Relaxed structures from a DFT study of interstitial Cu in LaAlO3 (R-3c)

They can include metastable forms and reference structures, such as a clean host or a free molecule. Learned potentials proposed many of the starting structures, and made any amorphous part.

A periodic cell (Al16CuLa16O48, charge +1), relaxed in HSE06:
81
Lattice="-5.3688 3.0997 8.7405 -5.3688 -3.0997 -8.7405 0 -6.1993 8.7405" pbc="T T T"
La -5.382 -3.104 -5.479
Al -5.381 -6.205 -4.31
O -6.695 -2.458 -3.437
O -4.047 -2.306 -3.29
O -5.23 -4.707 -3.198
Al -5.429 -3.127 -2.211
La -3.074 -1.336 -1.367
O -6.787 -3.875 -1.166
O -5.547 -1.476 -1.213
La -5.38 -6.222 -1.093
La -8.099 -1.557 -1.093
O -4.091 -3.739 -0.98
Al -8.025 -4.681 -0.02
Al -2.708 -4.681 -0.013
O -6.649 -5.547 0.928
O -3.997 -0.878 0.915
O -9.365 -0.928 0.972
O -5.2 -7.787 1.124
La -5.356 -3.105 1.08
O -6.671 -0.781 1.15
O -3.985 -5.396 1.163
O -7.905 -3.183 1.2
O -2.581 -3.19 1.199
O -1.31 -0.654 1.228
Al -5.373 -6.208 2.152
Al -8.019 -1.534 2.199
Al -2.701 -1.545 2.187
O -6.782 -7.006 3.186
O -5.555 -4.619 3.218
O -4.09 -2.357 3.169
O -8.227 0.044 3.185
O -2.889 0.018 3.226
La -2.694 -4.655 3.262
O -9.396 -2.358 3.285
La -5.379 -0.016 3.278
O -4.096 -6.867 3.375
La -8.008 -4.708 3.353
O -6.747 -2.199 3.419
O -1.374 -2.234 3.403
Al -5.367 -3.081 4.358
Al -2.713 1.518 4.367
O -3.985 -3.962 5.294
O -6.698 0.668 5.315
La -5.446 -6.153 5.373
O -9.362 -3.997 5.356
La -2.697 -1.547 5.44
O -7.901 -6.241 5.508
O -2.577 -6.209 5.454
O -1.305 -3.851 5.545
O -6.674 -3.849 5.54
La -8.073 -1.556 5.46
O -5.178 -1.582 5.494
O -3.982 0.787 5.552
Al -2.706 -4.593 6.527
Al -5.372 -0.023 6.523
Al -8.083 -4.653 6.577
O -4.149 -5.403 7.518
O -6.775 -0.933 7.478
O -5.498 1.628 7.518
O -9.471 -5.469 7.567
O -8.263 -3.081 7.609
La -5.393 -3.086 7.641
O -2.87 -3.049 7.574
O -6.805 -5.313 7.796
O -1.443 -5.326 7.764
O -4.095 -0.68 7.816
Al -5.435 -6.176 8.746
Al -0.015 -6.192 8.739
Cu -6.722 0.734 8.703
O -6.645 -2.434 9.703
La -2.692 -4.673 9.828
La -8.077 -4.643 9.821
O -5.217 -4.708 9.889
O -3.937 -2.354 9.95
La -5.013 -0.209 10.11
Al -5.38 -3.166 10.938
O -6.782 -3.909 11.92
O -5.504 -1.555 12.016
O -4.1 -3.806 12.171
Al -8.07 -4.659 13.041
La -5.39 -3.11 14.202

A periodic cell (Al16CuLa16O48, net moment 1 μB), relaxed in HSE06:
81
Lattice="-5.3688 3.0997 8.7405 -5.3688 -3.0997 -8.7405 0 -6.1993 8.7405" pbc="T T T"
La -5.386 -3.117 -5.488
Al -5.391 -6.201 -4.298
O -6.724 -2.469 -3.421
O -4.066 -2.304 -3.313
O -5.262 -4.712 -3.179
Al -5.43 -3.119 -2.216
La -3.031 -1.373 -1.348
O -5.53 -1.46 -1.238
La -5.369 -6.221 -1.1
O -6.751 -3.867 -1.136
La -8.105 -1.562 -1.09
O -4.066 -3.72 -1.009
Al -8.01 -4.691 -0.042
Al -2.704 -4.671 -0.009
O -6.669 -5.577 0.925
O -4.024 -0.901 0.931
O -9.38 -0.934 0.992
O -4.013 -5.442 1.096
La -5.354 -3.11 1.082
O -6.7 -0.78 1.1
O -5.23 -7.814 1.16
O -7.877 -3.183 1.19
O -2.673 -3.211 1.228
O -1.348 -0.658 1.18
Al -5.376 -6.207 2.147
Al -8.009 -1.514 2.198
Al -2.706 -1.549 2.187
O -6.76 -6.984 3.226
O -5.513 -4.582 3.165
O -4.06 -2.31 3.244
O -2.855 0.039 3.192
O -8.21 0.075 3.159
La -8.04 -4.688 3.323
La -2.695 -4.65 3.264
La -5.372 -0.007 3.285
O -4.074 -6.836 3.361
O -9.361 -2.311 3.358
O -6.71 -2.154 3.39
O -1.347 -2.222 3.377
Al -5.376 -3.077 4.353
Al -2.718 1.519 4.362
O -4.032 -3.992 5.314
O -6.732 0.648 5.335
La -5.469 -6.144 5.364
O -9.419 -4.005 5.41
La -2.712 -1.549 5.438
O -7.956 -6.268 5.546
O -2.591 -6.222 5.475
O -6.717 -3.864 5.48
O -1.353 -3.85 5.5
La -8.073 -1.559 5.462
O -5.226 -1.61 5.537
O -4.017 0.749 5.492
Al -2.711 -4.601 6.524
Al -5.379 -0.016 6.537
Al -8.086 -4.649 6.573
O -2.844 -3.035 7.532
O -6.759 -0.894 7.527
O -5.467 1.661 7.476
O -9.431 -5.435 7.636
O -4.109 -5.401 7.564
O -8.218 -3.051 7.574
La -5.391 -3.079 7.643
O -1.407 -5.304 7.74
O -6.766 -5.283 7.762
O -4.05 -0.669 7.777
Al -5.429 -6.18 8.737
Al -0.011 -6.195 8.737
Cu -6.649 0.719 8.797
O -6.674 -2.452 9.729
La -2.694 -4.664 9.825
La -8.082 -4.645 9.812
O -5.251 -4.737 9.913
O -3.955 -2.428 9.869
La -4.924 -0.259 10.171
Al -5.389 -3.185 10.94
O -6.765 -3.91 11.957
O -4.089 -3.814 12.146
O -5.513 -1.585 12.054
Al -8.078 -4.653 13.044
La -5.388 -3.099 14.193

A periodic cell (Al16CuLa16O48, charge +3), relaxed in DD-RSH-CAM:
81
Lattice="-5.3688 3.0997 8.7405 -5.3688 -3.0997 -8.7405 0 -6.1993 8.7405" pbc="T T T"
La -5.354 -3.11 -5.466
O -5.262 -4.593 -3.317
O -4.083 -2.159 -3.271
O -6.785 -2.354 -3.167
Al -5.399 -3.117 -2.233
La -2.267 -1.269 -1.436
La -5.38 -6.218 -1.099
O -3.942 -3.726 -1.094
La -8.09 -1.553 -1.091
O -6.625 -4.027 -1.047
O -5.365 -1.653 -0.955
Cu -4.027 -2.326 -0.002
O -5.297 -7.688 1.014
O -2.689 -2.999 0.952
O -1.43 -0.626 1.043
O -4.148 -5.267 1.102
O -8.087 -3.07 1.056
O -4.112 -0.926 1.09
O -6.798 -0.66 1.098
O -6.864 -5.493 1.222
O -9.489 -0.8 1.178
La -5.787 -3.384 1.433
Al -5.371 -6.268 2.209
Al -8.111 -1.514 2.206
Al -2.655 -1.535 2.23
O -3.943 -6.923 3.201
O -1.269 -2.299 3.164
O -6.617 -7.172 3.291
La -2.684 -4.66 3.292
O -3.972 -2.494 3.267
O -9.351 -2.445 3.294
O -6.706 -2.28 3.293
O -2.793 -0.06 3.314
O -8.153 -0.041 3.34
La -5.394 0.003 3.303
La -8.174 -4.69 3.361
O -5.512 -4.727 3.388
Al -5.365 -3.104 4.438
Al -0.015 -3.082 4.371
Al -2.67 1.529 4.367
O -2.543 -6.124 5.35
La -5.371 -6.193 5.446
O -7.987 -6.146 5.387
O -1.438 -3.68 5.447
La -8.028 -1.555 5.435
O -5.27 -1.512 5.398
O -6.717 0.728 5.445
O -4.071 0.892 5.444
O -9.477 -3.927 5.526
O -4.111 -3.929 5.537
O -6.787 -3.725 5.509
La -2.701 -1.542 5.463
Al -2.683 -4.584 6.529
Al -5.312 -0.038 6.532
Al -8.039 -4.643 6.574
O -1.19 -5.359 7.515
O -3.906 -5.585 7.636
O -6.607 -5.417 7.565
La -5.362 -3.097 7.64
O -6.625 -0.893 7.641
O -3.934 -0.752 7.559
O -9.268 -5.549 7.677
O -2.757 -3.164 7.724
O -8.156 -3.12 7.711
O -5.335 1.518 7.681
Al -5.397 -6.146 8.736
Al -8.027 -1.606 8.742
Al -2.743 -1.59 8.715
Al -10.68 -6.162 8.763
La -8.06 -4.655 9.839
O -5.266 -4.632 9.767
La -2.675 -4.635 9.837
O -4.155 -2.203 9.802
La -5.332 0.001 9.829
O -6.816 -2.334 9.913
Al -5.384 -3.109 10.904
O -6.636 -4.027 11.969
O -3.946 -3.825 11.952
O -5.436 -1.606 12.091
Al -8.058 -4.648 13.04
La -5.249 -3.062 14.116

A periodic cell (Al16CuLa16O48, charge +2, net moment 1 μB), relaxed in DD-RSH-CAM with forces of up to 0.11 eV/Å left:
81
Lattice="-5.3688 3.0997 8.7405 -5.3688 -3.0997 -8.7405 0 -6.1993 8.7405" pbc="T T T"
La -5.365 -3.115 -5.458
O -5.28 -4.584 -3.34
O -4.085 -2.148 -3.276
O -6.794 -2.371 -3.182
Al -5.388 -3.11 -2.214
La -2.278 -1.279 -1.424
O -3.93 -3.806 -1.162
La -5.362 -6.194 -1.097
La -8.057 -1.558 -1.091
O -6.625 -4.039 -1.044
O -5.447 -1.618 -1.002
Cu -4.027 -2.326 -0.001
O -5.296 -7.677 1
O -8.076 -3.062 1.048
O -2.607 -3.034 0.999
O -1.43 -0.613 1.041
O -4.159 -5.257 1.104
O -6.815 -0.644 1.102
O -6.871 -5.488 1.23
O -9.502 -0.804 1.188
O -4.124 -0.846 1.159
La -5.775 -3.373 1.42
Al -5.375 -6.265 2.21
Al -8.117 -1.515 2.209
Al -2.667 -1.542 2.211
O -3.933 -6.915 3.193
O -1.26 -2.281 3.178
O -6.609 -7.177 3.291
La -2.685 -4.645 3.267
O -9.345 -2.459 3.295
O -3.969 -2.505 3.274
O -6.696 -2.28 3.278
O -2.774 -0.068 3.337
La -5.375 -0.008 3.28
La -8.169 -4.688 3.359
O -5.513 -4.727 3.391
O -8.157 -0.05 3.354
Al -5.37 -3.105 4.439
Al -0.018 -3.078 4.372
Al -2.667 1.525 4.365
O -2.541 -6.124 5.346
O -7.978 -6.143 5.383
O -1.445 -3.675 5.447
O -5.266 -1.503 5.384
O -4.077 0.906 5.443
La -5.369 -6.207 5.47
O -9.486 -3.925 5.54
O -4.121 -3.937 5.545
O -6.798 -3.711 5.506
La -8.048 -1.544 5.457
La -2.689 -1.537 5.456
O -6.726 0.727 5.459
Al -2.679 -4.587 6.528
Al -5.306 -0.038 6.528
Al -8.037 -4.642 6.579
O -1.183 -5.363 7.508
O -3.922 -0.749 7.55
O -3.895 -5.595 7.633
O -6.6 -5.392 7.564
La -5.369 -3.104 7.646
O -6.608 -0.909 7.635
O -9.261 -5.566 7.676
O -2.758 -3.175 7.738
O -8.145 -3.142 7.733
O -5.347 1.509 7.689
Al -5.389 -6.169 8.738
Al -8.034 -1.583 8.739
Al -2.746 -1.591 8.718
Al -10.677 -6.162 8.76
O -5.278 -4.61 9.745
La -2.692 -4.658 9.835
La -8.054 -4.648 9.832
O -4.162 -2.186 9.803
La -5.366 0.004 9.828
O -6.822 -2.36 9.914
Al -5.386 -3.111 10.899
O -3.937 -3.828 11.939
O -6.626 -4.041 11.971
O -5.446 -1.609 12.095
Al -8.053 -4.647 13.039
La -5.255 -3.066 14.12

A periodic cell (Al16CuLa16O48, charge +1), relaxed in DD-RSH-CAM:
81
Lattice="-5.3688 3.0997 8.7405 -5.3688 -3.0997 -8.7405 0 -6.1993 8.7405" pbc="T T T"
La -5.381 -3.105 -5.481
Al -5.381 -6.206 -4.308
O -6.693 -2.451 -3.437
O -4.042 -2.314 -3.289
O -5.241 -4.706 -3.201
Al -5.434 -3.129 -2.213
La -3.077 -1.333 -1.368
O -6.791 -3.868 -1.166
O -5.537 -1.478 -1.212
La -5.375 -6.222 -1.093
La -8.1 -1.555 -1.094
O -4.097 -3.747 -0.985
Al -8.021 -4.684 -0.022
Al -2.71 -4.679 -0.01
O -6.645 -5.54 0.928
O -3.997 -0.869 0.917
O -9.359 -0.919 0.975
O -5.219 -7.792 1.126
La -5.353 -3.108 1.08
O -6.666 -0.79 1.149
O -3.983 -5.413 1.157
O -7.914 -3.182 1.199
O -2.606 -3.193 1.204
O -1.307 -0.677 1.215
Al -5.373 -6.21 2.15
Al -8.015 -1.531 2.201
Al -2.703 -1.549 2.188
O -6.786 -6.996 3.189
O -5.541 -4.619 3.218
O -4.096 -2.34 3.177
O -8.215 0.043 3.188
O -2.871 0.019 3.219
La -2.693 -4.653 3.261
O -9.402 -2.351 3.283
La -5.376 -0.015 3.279
O -4.099 -6.878 3.37
La -8.005 -4.709 3.356
O -6.75 -2.206 3.418
O -1.378 -2.243 3.403
Al -5.366 -3.079 4.36
Al -2.713 1.516 4.365
O -3.98 -3.951 5.297
O -6.694 0.677 5.316
La -5.45 -6.152 5.371
O -9.358 -3.987 5.36
La -2.701 -1.549 5.44
O -7.915 -6.241 5.507
O -2.589 -6.21 5.454
O -6.67 -3.86 5.537
O -1.301 -3.859 5.543
La -8.071 -1.555 5.462
O -5.197 -1.583 5.499
O -3.977 0.772 5.544
Al -2.705 -4.59 6.525
Al -5.371 -0.019 6.524
Al -8.083 -4.651 6.579
O -4.15 -5.399 7.519
O -6.778 -0.909 7.491
O -5.473 1.631 7.514
O -9.473 -5.453 7.573
O -8.245 -3.077 7.607
La -5.393 -3.083 7.642
O -2.858 -3.051 7.575
O -6.809 -5.321 7.796
O -1.445 -5.333 7.76
O -4.093 -0.689 7.813
Al -5.439 -6.174 8.748
Al -0.013 -6.193 8.736
Cu -6.722 0.741 8.709
O -6.644 -2.427 9.707
La -2.693 -4.675 9.827
La -8.081 -4.644 9.821
O -5.228 -4.707 9.888
O -3.936 -2.358 9.948
La -5.008 -0.215 10.11
Al -5.381 -3.17 10.939
O -6.786 -3.9 11.922
O -5.492 -1.555 12.015
O -4.104 -3.817 12.168
Al -8.07 -4.658 13.038
La -5.392 -3.112 14.204

A periodic cell (Al16CuLa16O48, net moment 1 μB), relaxed in DD-RSH-CAM:
81
Lattice="-5.3688 3.0997 8.7405 -5.3688 -3.0997 -8.7405 0 -6.1993 8.7405" pbc="T T T"
La -5.387 -3.118 -5.492
Al -5.392 -6.201 -4.295
O -6.724 -2.461 -3.417
O -4.063 -2.312 -3.314
O -5.275 -4.71 -3.183
Al -5.434 -3.122 -2.218
La -3.041 -1.367 -1.353
O -5.52 -1.462 -1.235
La -5.367 -6.221 -1.1
O -6.754 -3.863 -1.136
La -8.108 -1.562 -1.091
O -4.071 -3.73 -1.014
Al -8.007 -4.692 -0.042
Al -2.706 -4.67 -0.008
O -6.665 -5.567 0.929
O -4.024 -0.89 0.935
O -9.374 -0.923 0.999
O -4.011 -5.451 1.091
La -5.355 -3.113 1.084
O -6.696 -0.785 1.101
O -5.244 -7.813 1.155
O -7.885 -3.179 1.185
O -2.686 -3.21 1.226
O -1.344 -0.672 1.176
Al -5.374 -6.21 2.144
Al -2.707 -1.55 2.187
Al -8.005 -1.512 2.2
O -6.762 -6.979 3.227
O -5.496 -4.585 3.168
O -4.063 -2.299 3.246
O -2.841 0.036 3.193
O -8.194 0.072 3.164
La -8.031 -4.689 3.327
La -2.692 -4.649 3.262
La -5.37 -0.006 3.286
O -4.074 -6.85 3.351
O -9.365 -2.306 3.357
O -6.71 -2.163 3.387
O -1.352 -2.233 3.377
Al -5.373 -3.073 4.354
Al -2.72 1.516 4.361
O -4.027 -3.975 5.32
O -6.729 0.661 5.34
La -5.477 -6.141 5.356
O -9.417 -3.993 5.418
La -2.713 -1.55 5.44
O -7.972 -6.266 5.543
O -2.608 -6.221 5.472
O -6.713 -3.87 5.481
O -1.349 -3.859 5.501
La -8.072 -1.56 5.464
O -5.24 -1.606 5.535
O -4.014 0.738 5.486
Al -2.711 -4.598 6.523
Al -5.378 -0.014 6.537
Al -8.088 -4.647 6.576
O -2.83 -3.039 7.538
O -6.761 -0.883 7.533
O -5.441 1.658 7.48
O -9.435 -5.423 7.639
O -4.112 -5.396 7.565
O -8.204 -3.051 7.577
La -5.392 -3.073 7.646
O -1.409 -5.317 7.734
O -6.771 -5.293 7.76
O -4.05 -0.681 7.773
Al -5.433 -6.177 8.739
Al -0.009 -6.196 8.736
Cu -6.657 0.725 8.788
O -6.674 -2.444 9.736
La -2.691 -4.668 9.825
La -8.084 -4.645 9.813
O -5.263 -4.733 9.91
O -3.953 -2.43 9.869
La -4.923 -0.261 10.171
Al -5.389 -3.186 10.941
O -6.767 -3.903 11.96
O -4.091 -3.827 12.14
O -5.501 -1.585 12.056
Al -8.077 -4.654 13.04
La -5.389 -3.101 14.195

A periodic cell (Al16CuLa16O48, charge +1), relaxed in HSE06:
81
Lattice="-5.3688 3.0997 8.7405 -5.3688 -3.0997 -8.7405 0 -6.1993 8.7405" pbc="T T T"
La -5.377 -3.109 -5.445
O -4.124 -2.301 -3.404
O -5.377 -4.713 -3.181
O -6.832 -2.488 -3.219
Al -5.382 -3.113 -2.189
La -2.325 -1.342 -1.368
O -3.9 -3.838 -1.203
O -5.457 -1.47 -1.221
La -5.357 -6.191 -1.087
La -8.035 -1.566 -1.091
O -6.604 -3.908 -0.914
Cu -4.002 -2.353 0.032
Al -5.383 -0.009 0.002
O -1.46 -0.778 0.925
O -4.18 -5.406 0.982
O -6.847 -0.806 0.979
O -5.408 -7.807 1.155
O -6.868 -5.537 1.223
O -8.132 -3.188 1.214
O -9.533 -0.903 1.171
O -4.156 -0.842 1.225
O -2.582 -3.225 1.254
La -5.746 -3.335 1.37
Al -5.376 -6.266 2.212
Al -2.667 -1.564 2.216
Al -8.112 -1.54 2.213
O -3.906 -6.887 3.192
O -1.218 -2.184 3.24
O -8.054 0.038 3.204
O -2.671 0.036 3.199
O -5.394 -4.663 3.296
La -2.689 -4.665 3.277
O -6.647 -2.24 3.283
La -5.372 -0.025 3.276
O -6.587 -7.034 3.434
La -8.132 -4.694 3.365
O -3.925 -2.373 3.424
O -9.298 -2.339 3.441
Al -5.369 -3.119 4.44
Al -0.016 -3.088 4.381
Al -2.671 1.508 4.375
O -1.471 -3.838 5.324
O -4.124 0.752 5.316
O -6.839 -3.874 5.368
O -8.062 -6.27 5.545
La -5.372 -6.216 5.483
O -2.658 -6.212 5.452
O -9.514 -4.014 5.525
La -8.052 -1.559 5.48
La -2.676 -1.568 5.465
O -6.776 0.658 5.469
O -4.153 -3.996 5.561
O -5.375 -1.622 5.553
Al -2.681 -4.611 6.542
Al -5.318 -0.043 6.544
Al -8.046 -4.658 6.588
O -1.191 -5.343 7.53
O -5.298 1.605 7.54
O -6.591 -5.303 7.611
O -8.055 -3.057 7.587
O -2.655 -3.075 7.602
O -3.897 -0.68 7.586
La -5.387 -3.117 7.659
O -3.876 -5.48 7.769
O -9.255 -5.439 7.809
O -6.582 -0.78 7.777
Al -2.737 -1.596 8.736
Al -10.695 -6.189 8.759
Al -8.039 -1.585 8.754
O -4.172 -2.343 9.688
La -8.038 -4.671 9.835
La -2.7 -4.693 9.841
La -5.393 -0.014 9.845
O -5.37 -4.729 9.904
O -6.835 -2.49 9.879
Al -5.381 -3.127 10.906
O -3.914 -3.77 11.971
O -5.369 -1.512 11.95
O -6.587 -3.912 12.123
Al -8.055 -4.663 13.051
La -5.294 -3.09 14.131

A periodic cell (Al16CuLa16O48, charge +2, net moment 1 μB), relaxed in DD-RSH-CAM:
81
Lattice="-5.3688 3.0997 8.7405 -5.3688 -3.0997 -8.7405 0 -6.1993 8.7405" pbc="T T T"
La -5.371 -3.101 -5.471
Al -5.366 -6.199 -4.298
O -4.162 -2.232 -3.386
O -6.83 -2.512 -3.293
O -5.269 -4.699 -3.196
Al -5.428 -3.128 -2.21
La -3.117 -1.331 -1.423
O -5.501 -1.447 -1.223
La -5.366 -6.198 -1.09
O -3.953 -3.677 -1.105
La -8.062 -1.546 -1.088
O -6.617 -3.909 -1.011
Al -5.353 -9.267 0.001
Al -7.991 -4.683 -0.021
Al -2.703 -4.682 0.002
Cu -1.344 -2.325 0.001
O -4.105 -5.362 1.014
O -4.121 -0.928 1.044
O -6.808 -0.741 1.013
O -1.434 -0.742 1.006
O -6.763 -5.61 1.063
La -5.363 -3.103 1.092
O -9.473 -0.974 1.108
O -5.281 -7.825 1.171
O -7.924 -3.203 1.226
O -2.575 -3.147 1.159
Al -5.354 -6.209 2.16
Al -7.997 -1.522 2.213
Al -2.703 -1.54 2.213
O -3.933 -6.815 3.238
O -5.463 -4.599 3.204
O -8.157 0.049 3.199
O -2.77 0.045 3.186
La -2.671 -4.648 3.281
O -3.931 -2.373 3.333
O -1.223 -2.188 3.278
O -6.596 -2.139 3.296
La -5.357 0.01 3.288
O -6.629 -7.013 3.352
La -7.966 -4.73 3.363
O -9.263 -2.418 3.389
Al -5.361 -3.072 4.368
Al -2.696 1.522 4.376
La -5.46 -6.12 5.38
O -4.116 -3.985 5.44
O -6.797 -3.836 5.392
O -1.432 -3.806 5.393
O -4.125 0.822 5.411
O -7.962 -6.25 5.539
O -2.642 -6.187 5.458
O -9.492 -4.034 5.506
La -2.701 -1.562 5.456
La -8.053 -1.548 5.474
O -6.833 0.638 5.465
O -5.287 -1.595 5.558
Al -2.687 -4.577 6.53
Al -5.354 -0.011 6.53
Al -8.071 -4.64 6.583
O -1.286 -5.269 7.638
O -8.143 -3.024 7.573
O -2.768 -3.026 7.556
O -5.482 1.597 7.584
O -9.32 -5.487 7.73
O -4.013 -5.389 7.682
O -6.661 -5.239 7.68
La -5.361 -3.094 7.658
O -6.622 -0.809 7.737
O -3.936 -0.622 7.699
Al -5.434 -6.166 8.764
La -8.06 -4.652 9.834
La -2.694 -4.655 9.826
O -6.771 -2.481 9.846
O -4.043 -2.362 9.802
O -5.289 -4.723 9.928
La -4.939 -0.222 10.166
Al -5.369 -3.173 10.954
O -3.941 -3.766 12.044
O -5.414 -1.563 12.026
O -6.624 -3.943 12.091
Al -8.058 -4.651 13.041
La -5.386 -3.101 14.203

A periodic cell (Al16CuLa16O48, charge +2, atomic moments summing to 0.9 μB), relaxed in r2SCAN:
81
Lattice="-5.3688 3.0997 8.7405 -5.3688 -3.0997 -8.7405 0 -6.1993 8.7405" pbc="T T T"
La -5.368 -3.102 -5.467
Al -5.367 -6.199 -4.307
O -4.147 -2.256 -3.382
O -6.816 -2.491 -3.292
O -5.292 -4.701 -3.197
Al -5.42 -3.124 -2.206
La -3.088 -1.339 -1.401
O -5.483 -1.454 -1.216
La -5.369 -6.2 -1.092
O -3.958 -3.699 -1.102
La -8.056 -1.548 -1.088
O -6.628 -3.893 -1.011
Al -5.349 -9.264 0.003
Al -8 -4.679 -0.019
Al -2.707 -4.685 0
Cu -1.344 -2.325 0.001
O -4.098 -5.381 1.016
O -6.797 -0.757 1.014
O -1.426 -0.734 1.023
O -6.761 -5.59 1.068
La -5.368 -3.101 1.09
O -9.467 -0.952 1.104
O -4.109 -0.914 1.051
O -5.304 -7.822 1.174
O -7.941 -3.196 1.219
O -2.603 -3.151 1.165
Al -5.358 -6.207 2.165
Al -8.005 -1.525 2.209
Al -2.705 -1.539 2.216
O -3.944 -6.831 3.245
O -5.442 -4.596 3.201
O -2.75 0.048 3.189
O -8.134 0.051 3.2
La -2.674 -4.656 3.289
O -3.942 -2.361 3.336
O -6.609 -2.159 3.295
O -1.237 -2.204 3.274
La -5.363 0.008 3.283
O -6.637 -6.997 3.353
La -7.973 -4.718 3.356
O -9.278 -2.394 3.386
Al -5.363 -3.078 4.368
Al -2.693 1.527 4.376
La -5.454 -6.13 5.39
O -4.108 -3.976 5.444
O -6.788 -3.852 5.391
O -1.423 -3.828 5.392
O -4.115 0.809 5.408
O -7.983 -6.253 5.542
O -2.659 -6.189 5.458
O -9.481 -4.017 5.5
La -2.694 -1.559 5.461
La -8.056 -1.548 5.47
O -6.82 0.653 5.469
O -5.306 -1.599 5.555
Al -2.687 -4.587 6.533
Al -5.352 -0.012 6.527
Al -8.068 -4.642 6.579
O -1.292 -5.293 7.638
O -8.121 -3.028 7.57
O -2.748 -3.03 7.558
O -5.453 1.601 7.578
O -9.327 -5.469 7.728
O -4.017 -5.378 7.687
O -6.664 -5.259 7.676
La -5.358 -3.106 7.657
O -6.63 -0.816 7.72
O -3.947 -0.636 7.693
Al -5.425 -6.171 8.762
La -8.057 -4.65 9.836
La -2.699 -4.644 9.826
O -6.764 -2.457 9.846
O -4.039 -2.372 9.797
O -5.309 -4.72 9.925
La -4.969 -0.212 10.147
Al -5.369 -3.163 10.951
O -3.949 -3.774 12.04
O -5.398 -1.561 12.026
O -6.634 -3.922 12.091
Al -8.058 -4.65 13.05
La -5.382 -3.094 14.194
